formula  symmetry  case  experiment  functional  remark  result
Ba2LaO3  Immm, no. 71  -  -  r²SCAN  -  atomic volume 19.6 Å³ per atom
dolomite-type SrSn(BO3)2  -  -  -  HSE  -  a-axis lattice thermal conductivity at room temperature (BTE, HSE06) 8.93 W/mK; κ_lat along the b axis at room temperature from the phonon Boltzmann equation in HSE06 8.93 W/mK; c-axis κl at room temperature obtained by solving the BTE at the HSE06 level 5.39 W/mK; thermal-conductivity-weighted median phonon mean free path at room temperature from HSE06 BTE calculations 43.6 nm; average isotopically pure lattice thermal conductivity at room temperature (BTE, HSE06) 7.86 W/mK; proportion of heat-carrying phonon scattering due to 4-phonon interactions at room temperature (Peierls-Boltzmann equation, HSE06 hybrid functional) 6.7 %
potassium silicide  I41/acd, no. 142  -  -  derived from AMSET without the carriers' screening of phonons (r2SCAN's bands fitted to HSE06's, with spin-orbit coupling), and from the phonons' Boltzmann equation (r2SCAN)  -  maximum p-type thermoelectric figure of merit at 600 K (κL scaled from 300 K) 0.162
Sr2Ca2P2O  I4/mmm, no. 139  -  -  r²SCAN  -  lattice thermal conductivity along the most conductive direction at room temperature (BTE, r2SCAN) 4.38 W/mK
MgMoN2  P63/mmc, no. 194  -  -  r2SCAN+rVV10  -  B0 269 GPa
RbScP4O12  C2/c  -  -  the Bethe-Salpeter equation (on r2SCAN's bands)  -  Eb^BSE (lowest singlet exciton) 1.666 eV; first bright exciton energy above S1 424 meV; E(first non-dark singlet) − E(S1) 0.000 meV; total oscillator strength of the first bright excitonic transition 0.15 per nm³; oscillator strength of the first bright exciton along its strongest polarization direction 0.45 per nm³; energy of the lowest singlet exciton relative to the lowest triplet 23.2 meV
Ba2InSbTe5  Pnma, no. 62  -  volume = 35.34 Å³/atom (153 K, diffraction)  r2SCAN+rVV10  -  atomic volume 36.2 Å³ per atom
K3In3Bi2  Cmcm, no. 63  (1 1 0) facet  -  r²SCAN  perhaps lowered by a distortion  γ_surf 0.22 J m-2
delafossite copper gallium oxide  R-3m, no. 166  -  highest zone-centre phonon = 729 cm⁻¹ (rhombohedral delafossite, Raman spectroscopy)  r2SCAN+U  -  ω_max(Γ) without LO-TO splitting 722 cm⁻¹; strength of the most intense infrared absorption line normalised to the summed strength of all lines 65 %; IR intensity of the strongest mode 1365 km/mol per formula unit; summed intensity of all IR-active modes per unit volume 47.78 km/mol per Å³; frequency of the most intense IR-active mode 385 cm⁻¹
alpha-calcium zinc phosphate  -  temperature: 50, grain: 3  -  r²SCAN  -  lattice thermal conductivity along the most conductive direction at 50 K (BTE, r2SCAN) 37.70 W/mK; isotopically pure average lattice thermal conductivity at 50 K (r2SCAN, BTE) 31.93 W/mK; proportion of heat-carrying phonon scattering due to four-phonon interactions in an r2SCAN BTE calculation at 50 K 4.8 %; MFP below which phonons contribute 50% of κ_lat at 50 K (r²SCAN, BTE) 797.1 nm; BTE-calculated LTC along the a axis at 50 K using r2SCAN 37.06 W/mK; κL along b at 50 K (r2SCAN, phonon BTE) 26.89 W/mK
manganese distannide  I4/mcm, no. 140  -  formation enthalpy = -27.4 kJ/mol, or -0.0947 eV/atom (tetragonal, 298 K)  r²SCAN  -  E_form 0.01 eV per atom
Al2SiSe  I-42d, no. 122  temperature: 300  -  Boltzmann equation in the hybrid HSE06  -  average κL at room temperature (HSE06, BTE) 17.74 W/mK; LTC in the most thermally resistive direction at room temperature from the phonon Boltzmann equation at the HSE06 level 17.15 W/mK; HSE06 Boltzmann-transport lattice thermal conductivity anisotropy (highest/lowest direction) at room temperature 1.05; average fractional linewidth Γ/ω at room temperature from the HSE06 phonon BTE 0.81 %; coherence fraction κC/κL at room temperature (HSE06, BTE) 0.80 %
Gd3CuO6  P-1, no. 2  temperature: 300  -  r2SCAN+U  without scattering by spins  maximum directional κL at room temperature from the r2SCAN+U phonon Boltzmann transport equation 4.05 W/mK; average lattice thermal conductivity of the isotopically pure crystal at room temperature (BTE, r2SCAN+U) 3.66 W/mK; lattice thermal conductivity along the a axis at room temperature from the Boltzmann transport equation with r2SCAN+U 4.03 W/mK; κ_lat,b (300 K, BTE, r²SCAN+U) 3.84 W/mK; lattice thermal conductivity along the c axis at room temperature (BTE, r2SCAN+U) 3.18 W/mK
RbBaBr3  R3c, no. 161  -  -  HSE  -  computed minimum direct band gap 5.69 eV; computed E_gap with SO coupling 5.54 eV
Zr4GeSb7  Pm, no. 6  (1 0 2) facet  -  r²SCAN  -  γ_surf 0.95 J m-2
orthorhombic calcium titanate  -  (1 2 0) facet  -  r²SCAN  -  γ_surf 1.26 J m-2